Simulation summary

CoBO$_3$ in R$\bar{3}$c
functional: r2SCAN+U
bulk modulus B$_0$: 241 GPa

BaSi$_2$ in Fd$\bar{3}$m
functional: r2SCAN+rVV10
bulk modulus B$_0$: 39 GPa
measured: BaSi2 (Pnma): bulk modulus = 27.94 GPa (powder, high-pressure X-ray diffraction)